Calculated properties

We ran r2SCAN+rVV10 on PdBr₂ (palladium bromide) [#12] and found that its density is 5.52 g/cm³, its energy above competing phases is 37 meV/atom and its cohesive energy is 2.83 eV/atom. In experiments on PdBr2 (P21/c), the cohesive energy is 2.47 eV per atom (heats of formation). In experiments on PdBr2 (amorphous), the density is 5.173 g/cm³ (288 K).
We ran PBE on KMnCl₄ (potassium manganese chloride) [#148] and found that its volume is 28.7 Å³ per atom.
When MgBeTe₂ (magnesium beryllium telluride) [#122] is calculated with an optimally tuned hybrid (PBE-based), the tuned share of exact exchange at short range is 40.2 % and the spread of the Wannier function that it's tuned on is 2.89 Å².
We ran r2SCAN+rVV10 on LiRuF6 [R-3] and found that its largest atomic moment is 1.62 μB, its magnetisation is 0.00 T and its lead of parallel spins over the best other order is -3 meV per magnetic atom.
We ran r2SCAN on Mg₂CdB₂ (magnesium cadmium boride) [#166] and found that its magnetic moment is 0.00 μB per atom.
We ran r2SCAN+rVV10 on KMgInSb₂ (potassium magnesium indium antimonide) [#156] and found that its density is 4.31 g/cm³, its energy above competing phases is 1 meV/atom and its cohesive energy is 2.72 eV/atom.
We ran r2SCAN on Gd₃Pt₄Si₄ (gadolinium platinum silicide) [#71] and found that its volume is 18.9 Å³ per atom.
When Mn₂FeAuTe₄ (manganese iron gold telluride) [#17] is calculated with r2SCAN, the largest atomic moment is 4.35 μB, the magnetisation is 0.00 T and the lead of parallel spins over the best other order is -154 meV per magnetic atom.
When SrHfO₃ (strontium hafnium oxide) [#99] is calculated with PBE0, the calculated band gap is 6.12 eV. When SrHfO3 (cubic perovskite, Pm-3m) is measured, the band gap is 6.1 eV.
When 3R-Lu₂CCl₂ (start: r²SCAN) is calculated with GW (G0W0@r2SCAN), the calculated band gap is 1.93 eV.
We ran r2SCAN on CsOH·4H₂O [#1] and found that its formation energy is -1.13 eV per atom.
When intermetallic Gd₆ZnAl [#123] is calculated with PBE, the volume is 28.5 Å³ per atom.
When MoCrAt₆ [#146] is calculated with r2SCAN+rVV10, the formation energy is -0.26 eV per atom.
When LaAuZn [Pnma] is calculated with r2SCAN, the volume is 22.8 Å³ per atom.
We ran r2SCAN on RbFe₂(PO₄)₂ [#82] and found that its formation energy is -2.13 eV per atom.
We ran HSEsol on BaSrI4 [P21/c] and found that its calculated band gap is 4.72 eV.
We ran r2SCAN on Gd₂MnFeC₄ (gadolinium manganese iron carbide) [#38] and found that its calculated band gap is 0.00 eV.
When ThTe (thorium telluride) [#221] is calculated with r2SCAN, the bulk modulus is 87 GPa. As measured, ThTe (Pm-3m) has a bulk modulus of 102 GPa (high-pressure X-ray diffraction).
We ran HSE06 on LaGaTeO6 [P312] and found that its magnetic moment is 0.00 μB per atom.
When intermetallic Y₂Pt₉Ga₈ [#166] is calculated with r2SCAN, the magnetic moment is 0.00 μB per atom.
When HfNi₂ZnSb₂ (hafnium nickel zinc antimonide) [#160] is calculated with PBE, the calculated band gap is 0.00 eV.
We ran r2SCAN on Mn₂Co₅Sb (manganese cobalt antimonide) [#123] and found that its magnetic moment is 1.94 μB per atom.
When C15 EuIr₂ is calculated with PBE, the formation energy is -0.54 eV per atom.
We ran r2SCAN+rVV10 on Eu₃HSCl₅ [#8] and found that its formation energy is -2.34 eV per atom.
We ran r2SCAN+rVV10 on TaI₃Br [#5] and found that its volume is 34.9 Å³ per atom.
When Y₂Te₃ (yttrium telluride) [#137] is calculated with r2SCAN, the formation energy is -1.63 eV per atom.
We ran r2SCAN on RbLaHf₂O₆ (rubidium lanthanum hafnium oxide) [#26] and found that its volume is 14.0 Å³ per atom.
When intermetallic Ti₃Sn [#63] is calculated with r2SCAN, the shear modulus is 47 GPa and the Young's modulus is 126 GPa.
We ran PBEsol+DMFT at 600 K on VS (vanadium sulfide) [#194] (double counting: following, kelvin: 600) and found that its magnetic ions' share of the states at the poorer edge of the gap by DMFT, taken as 0 if there is no gap or a wide band sets it is 88 %.
We ran PBE on PbAl₂O₄ (lead aluminum oxide) [#38] and found that its calculated band gap is 3.33 eV.
We ran HSE06 on CdNi₄Mn₇F₂₄ (cadmium nickel manganese fluoride) [#149] and found that its largest atomic moment is 4.27 μB, its magnetisation is 0.70 T and its lead of parallel spins over the best other order is -22 meV per magnetic atom.
When NaLuS₂ (sodium lutetium sulfide) [#166] is calculated with rev-vdW-DF2, the magnetic moment is 0.00 μB per atom.